Within DFT-LDA, Na2AlF6 in P-3m1 (at 15 GPa) is found to have a volume of 9 Å³ per atom.

Mg4Pb in P-3m1 was studied in PBEsol+D3, where its volume equals 23 Å³ per atom.

BaYPdNiO5 in P4mm (at 5 GPa) was studied in DFT (r2SCAN), where its volume equals 12 Å³ per atom.

Within DFT-LDA, SnPtSe4 in C2/m is found to have a volume of 22 Å³ per atom.

PdAgCuS4 in Imma (at 3 GPa) was studied in DFT (r2SCAN), where its volume equals 18 Å³ per atom.

Within N12, cesium lead tribromide (CsPbBr3) in Cmcm (-1% uniaxial strain parallel to [100]) is found to have a volume of 39 Å³ per atom. In the lab, unstrained CsPbBr3 (Pnma) shows a volume of 39.83 Å³/atom (diffraction).

orthorhombic ZnSiN2 in Pna21 was studied in hybrid DFT (HSE06), where its volume equals 10 Å³ per atom.

carbon dioxide (CO2) in P4_2/mnm was studied in rVV10, where its volume equals 14 Å³ per atom. In experiments on CO2 (Pa-3), the volume is 14.82 Å³/atom (150 K, diffraction).

Within DFT (r2SCAN), fluorite-type magnesium hydride is found to have a volume of 9 Å³ per atom. Measurements on MgH2 (P42/mnm) find a volume of 10.27 Å³/atom (diffraction).

Within SevenNet-0 (machine-learned potential), ordered Y3Sc0.5In0.5N4 in C2/m is found to have a volume of 14 Å³ per atom.

ZnAuSb in P6_3mc (-3% (0001) biaxial strain) was studied in PET-OMat-S (machine-learned potential), where its volume equals 22 Å³ per atom.

CuGa2PS2 in I-4m2 (+3% uniaxial strain along [001]) was studied in AM05, where its volume equals 19 Å³ per atom.

Within MACE-MPA-0 (machine-learned potential), GaAsO3 in R3m is found to have a volume of 13 Å³ per atom.

Within SevenNet-l3i5 (machine-learned potential), RhAl7 in P-6m2 (at 10 GPa) is found to have a volume of 15 Å³ per atom.

Hf3Ta2C3N2 in I4/mmm was studied in DFT (r2SCAN), where its volume equals 12 Å³ per atom.

Within r2SCAN+D3(BJ), TiSnS2Se2 in Cm (-1.6% uniaxial strain along [010]) is found to have a volume of 23 Å³ per atom.

Within DFT (r2SCAN), CaYSe2 in P4/mmm is found to have a volume of 25 Å³ per atom.

CsAcTe2 in P6_3/mmc was studied in hybrid DFT (HSE06), where its volume equals 46 Å³ per atom.

Au2SnSb in P4/mmm was studied in hybrid DFT (HSE06), where its volume equals 23 Å³ per atom.

Within SevenNet-0 (machine-learned potential), OsIn3 in P4_2/mnm is found to have a volume of 23 Å³ per atom.

Within DFT (r2SCAN), HfZr4C4As in I4/mmm is found to have a volume of 14 Å³ per atom.

Within r2SCAN+D3(BJ), MgSnH6 in P312 is found to have a volume of 10 Å³ per atom.

mercury oxide (HgO) in R3m was studied in DFT (PBEsol), where its volume equals 17 Å³ per atom. In the lab, HgO (Imm2) shows a volume of 16.13 Å³/atom (diffraction).

MoPt3Si2 in P4/mmm was studied in DFT (PBEsol), where its volume equals 14 Å³ per atom.

Within DFT (PBEsol), TaPd2Cu in I4/mmm is found to have a volume of 14 Å³ per atom.

Within DFT (r2SCAN), ordered PbZnSe0.5Te1.5 in P3m1 is found to have a volume of 35 Å³ per atom.

Y2Pd3ZnSi4 in P-4m2 (-2% (001) biaxial strain) was studied in DFT (r2SCAN), where its volume equals 17 Å³ per atom.

La4CoAg2 in C2/m (at 6 GPa) was studied in DFT (PBEsol), where its volume equals 23 Å³ per atom.

Hf2NbVO8F2 in Cm was studied in DFT (r2SCAN), where its volume equals 16 Å³ per atom.

Within DFT-LDA, 2H-NbS2 in P63/mmc (+1.5% uniaxial strain along [1-100]) is found to have a volume of 18 Å³ per atom.

Within DFT (PBEsol), Au2In2Sn in P-3m1 is found to have a volume of 23 Å³ per atom.

Cd2SnGeP2As2 in C2 was studied in vdW-DF-C09, where its volume equals 26 Å³ per atom.